Simulation summary

Hg1 S2 Sn1 (R-3m) / LDA (remark: doubtful: it includes the strain energy of another functional's geometry) / ΔEf: -0.35 eV atom⁻¹
Al1 Nb1 O6 Pb1 Sr1 (F-43m) / HSE06 / density: 7.147 g/cm³ / mean distance to the closest neighbouring atom: 2.096 Å / unit-cell parameter a: 7.800 Å / average distance between Sr and its 12 nearest neighbours: 2.758 Å / average distance between Pb and its 12 nearest neighbours: 2.758 Å
Be1 Cd1 Se4 Zn2 (P-42m), at the lattice parameters of BeZn2CdS4 / GW (G0W0@PBE) / calculated smallest direct gap: 3.078 eV
As1 Pd1 Sc1 (Pnma) / PET-OMat-S (machine-learned potential) / bulk modulus: 119 GPa
Sr5MgO6 (C2/m), +2% biaxial strain in the (100) plane / optB88-vdW / calculated energy gap: 3.41 eV
Sr2TiGeO6 (Fm-3m) / PET-OMat-S (machine-learned potential) / bulk modulus: 168 GPa
In2AlBAs4 (Amm2) / HSE06 (remark: doubtful: the gap is so narrow that the bands may be inverted) / reciprocal of the direction-averaged inverse hole effective mass: 0.066 m₀
Ga1 Ru1 Zn1 (Pmmm) / PBEsol / N(E) within ~0.2 eV of EF: 0.490 states/eV per atom / average band velocity magnitude at EF: 5.890 10⁵ m/s / VRH shear modulus G: 62.85 GPa / Hill-averaged Young's modulus: 163.6 GPa / free-carrier plasma energy averaged over all directions: 5.952 eV / direction-averaged ρλ: 10.42 10⁻¹⁶ Ω m²
Ag2 C2 N2 O1 S1 (Pm) / rVV10 / softest optical mode frequency at q = 0 (negative if unstable): 27.11 cm-1
C1 Hf1 Sb1 Ta1 (P-6m2) / r2SCAN / bulk resistivity at room temperature: 24.2 uOhm cm
SnS (Cmc21) / vdW-DF3-opt1 / atomic volume: 23.9 Å³/atom; vs measured: SnS (Pnma): volume = 24.54 Å³/atom (diffraction)
Al2 Cu1 W1 (P4/mmm) / PBEsol (remark: without LO-TO splitting) / maximum zone-center phonon frequency (no LO-TO splitting): 299 cm-1
La2 O3 (R-3) / r2SCAN / softest optical mode frequency at q = 0 (negative if unstable): 96.90 cm-1 / mean phonon thermal conductivity κph at a temperature of 300 K: 4.811 W m⁻¹ K⁻¹ / lattice thermal conductivity perpendicular to the c axis at 300 K: 5.517 W m⁻¹ K⁻¹ / phonon thermal conductivity along the c-axis at 300 K: 3.400 W m⁻¹ K⁻¹ / isotopically pure lattice thermal conductivity κ_pure at 300 K, averaged over x, y and z: 4.812 W m⁻¹ K⁻¹
Cu8 Ir1 (I4/mmm) / r2SCAN / softest optical mode frequency at q = 0 (negative if unstable): 124.0 cm-1
CoRu3Pd4Si4 (I-42m) / PBEsol (remark: doubtful: the cell and its end members may not have kept one structure) / mixing enthalpy with respect to P4/nmm CoPdSi and P4/nmm RuPdSi: 5.493 meV atom⁻¹
ordered InGa0.5Al0.5O3 (P-6m2), (0001) biaxial strain, ε = +2.4% / PBEsol / calculated energy gap: 1.59 eV
As3 Ga1 P1 Sb3 (R3m) / PBEsol / ΔEf: 0.10 eV atom⁻¹
La3 N2 S1 (P-3m1) / PBEsol+D3(BJ) / atomic volume: 19.5 Å³/atom
Nb1 Sn1 Ti2 (P4/mmm) / r2SCAN / ρph(300 K) in the ab plane: 29.82 uOhm cm / phonon-limited resistivity along the c axis at 300 K: 35.48 uOhm cm / EPC constant λ: 0.402 / average distance an electron travels between collisions at 300 K: 4.375 nm
Al3 Ir2 Mg1 (P4/mmm) / PBEsol / atomic volume: 15.4 Å³/atom
Ba2SrO3 (P-3m1) / PBEsol / bulk modulus: 82 GPa
Al1 Y1 Zr2 (P4/mmm) / HSE12 / atomic volume: 22.6 Å³/atom
AgGa2BiTe2 (I-4m2) / PBEsol / VRH shear modulus G: 17.09 GPa / Hill-averaged Young's modulus: 45.57 GPa / c11: 67.63 GPa / c12: 29.65 GPa / c13: 38.15 GPa / c33: 62.31 GPa
Ga1 In2 N6 Sc3 (P2/m) / PBEsol / vt (polycrystal): 4.452 km s⁻¹ / θD from the mean sound velocity: 652.6 K